Formula  Symmetry  System  lab value  Method  Remark  Atomic volume [Å³ per atom]
HfMo3N4  C2/m, #12  uniaxial strain ε = -3% along [001]  -  PET-OMAD-S (machine-learned potential)  -  10
POFCl2  P21/c, #14  -  -  rev-vdW-DF2  -  21
LaAu2Li2  I4/mmm, #139  -  -  PBEsol+D3(BJ)  -  19
ScGe2SbTe5  P3m1  at 2 GPa  -  r²SCAN+rVV10  -  28
WFeRu6  P4/mmm  -  -  r2SCAN  not the ground state  14
CoRuAs  F-43m, #216  -  -  PET-OMat-S (machine-learned potential)  -  15
SrCaPt4Sb4  P4mm, #99  -  -  r2SCAN  -  23
LaPdZn  Pnma  +1% uniaxial strain along [001]  -  PBEsol  -  21
MgHgZnTe3  Imm2  -  -  HSE06  -  33
Pr3Sn  Pm-3m, #221  -  -  LDA+U  -  30
TiAlO3  R-3, #148  (0001)-plane biaxial strain: +1.5%  -  r2SCAN  -  10
Mg2ZnS2Te  Cmc21, #36  -  -  r2SCAN  -  25
Ba2Ag4InSi3  P-4m2, #115  -  -  r²SCAN+rVV10+SOC  -  23
V6MnCo  Cmmm  +1.5% biaxial strain in the (010) plane  -  PET-OMat-S (machine-learned potential)  -  13
MgTiAg4  Cmmm, #65  -  -  PBEsol  -  17
C2I4  P21/c  at 2 GPa  -  rev-vdW-DF2  -  28
NbSn2S6  C2/m  -  -  HSE06+D3(BJ)  -  21
NpIn3  Pm-3m  -  -  SevenNet-l3i5 (machine-learned potential)  -  25
Fe6GaAl5  Cmmm, #65  AFM, alternating (001) planes  -  PBEsol  -  12
Zr5Al2C3  R-3m  -  -  MACE-MPA-0 (machine-learned potential)  -  16
C14H8Se2  Pbca, #61  under 2 GPa pressure  C14H8Se2 (Pbca) at ambient pressure: volume 11.95 Å³/atom (293 K, diffraction)  HSE06+D3  -  10
Ta2MoO8  Cmm2, #35  -  -  CHGNet 0.3.0 (machine-learned potential)  -  14
Cr2NiAu  P4/mmm, #123  -  -  HSE06  doubtful  15
high quartz (silica)  -  uniaxial strain ε = -0.8% along [0001]  unstrained SiO2 (P6222): volume 13.23 Å³/atom (diffraction)  PET-OMat-S+D3(BJ) (machine-learned potential)  -  14